Formula	Space group	Case	Method	Remark	Result	expt.
Ag2Se	P212121	-	r2SCAN+rVV10	-	ΔEf -0.1 eV per atom	formation enthalpy = -38 kJ/mol (298 K)
LiBaB3S6	Cc	-	DFT-r2SCAN	-	magnetic moment per atom 0.0 μ_B/atom	-
CrAg20Au15	Pmm2	dilute Cr solute	DFT-r2SCAN	with the Cr on Ag	enthalpy of solution of the dopant 0.23 eV; dopant ΔH_sol at saturation 0.41 eV; dopant relaxation volume -1.1 Å³; dopant–vacancy binding energy 0.01 eV	-
orthorhombic Al4As2O9	Pbam	-	DFT-HSE06	-	calculated band gap Eg 5.2 eV	-
monoclinic La2C2Se	C2/c	-	DFT-r2SCAN	-	ΔEf -1.1 eV per atom	-
mullite-type Al5O6(BO3)	-	-	DFT-HSE06	-	calculated min. direct gap 6.82 eV	-
monoclinic AuBr3	P2_1/c	-	r2SCAN+rVV10	-	mean atomic volume 30 A^3/atom	volume = 30.66 Å³/atom (diffraction)
orthorhombic NdTa2N4	Cmcm	-	DFT-r2SCAN	-	density 10.94 g/cm3; energy relative to competing phases -33 meV per atom; DOS at EF 0.18 per eV per atom	-
triclinic In24RhAs7Se48	P1	-	DFT-HSE06	-	calculated band gap Eg 1.2 eV	-
hexagonal Nd2O3	-	-	DFT-r2SCAN	-	self-trapped hole (STH) level above Ev 1.41 eV; stabilisation energy of the self-trapped hole relative to the delocalised hole 0.493 eV	-
monoclinic PdGe2Si21O48	C2	-	DFT-HSE06	-	calculated band gap Eg 2.1 eV	-
Y2In	P63/mmc	(10-10) surface	DFT-PBEsol	perhaps lowered by a distortion	surface energy γ 1.1 J/m2	-
rhombohedral Ac2InTe	R-3m	neutral In vacancy defect, In-rich	r2SCAN+rVV10	-	defect formation enthalpy ΔHf 1.5 eV	-
tetragonal Hg2GeSiP4	I-4	-	DFT-HSE06	-	calculated min. direct gap 1.43 eV; calculated band gap with SOC 1.42 eV	-
trigonal HgIn4Te3	P-3m1	-	r2SCAN+rVV10	with most of the surface rearranged	surface energy weighted by Wulff facet area fractions 0.264 J/m2; Wulff area ratio A_{hkl}/A_total for the dominant form 29 %; equilibrium crystal shape (ECS) flatness 1.35; elongation of the Wulff polyhedron 1; equilibrium morphology sphericity 0.93; formation energy at a particle size of 5 nm -0.145 eV per atom	-
KCuO	I4/mmm	-	DFT-r2SCAN	-	calculated min. direct gap 1.70 eV	-